First-principles data

formula & space group & observed & functional & remark & mean atomic volume [Å3/atom] \\
\hline
MgSiN$_2$ (magnesium silicon nitride) & #156 & - & DFT-PBE & - & 11 \\
ordered AlAs$_{0.25}$P$_{0.25}$Sb$_{0.5}$ & #6 & - & PW91 & - & 26 \\
ordered Hf$_{0.5}$Zr$_{0.5}$NbW & #51 & - & DFT-PBEsol & - & 19 \\
Mo$_2$WO$_9$ & #65 & - & MACE-MPA-0 (machine-learned potential) & - & 16 \\
TiBiRu2O6 & R3 & - & DFT-PBEsol & - & 12 \\
InGa$_2$B$_3$N$_3$P$_3$ & #157 & - & DFT (r2SCAN) & - & 12 \\
Mg4SSe3 & R3m & - & DFT (LDA) & - & 25 \\
alpha-RbAlF4 & P4/mbm & volume = 13.75 Å³/atom (diffraction) & DFT-PBE & - & 15 \\
Li2TaNbO6 & R3 & - & MACE-MPA-0 (machine-learned potential) & - & 11 \\
TaW$_2$ZrSeS$_7$ & #6 & - & GFN1-xTB (tight binding) & doubtful: it relaxed to a cell whose proportions differ from the given one's by over 8% & 18 \\
ordered GaP$_{0.4}$As$_{0.6}$ & #44 & - & DFT (r2SCAN) & - & 22 \\
ordered CoSi$_{0.5}$Ge$_{0.5}$ & #4 & - & vdW-DF-cx & - & 11 \\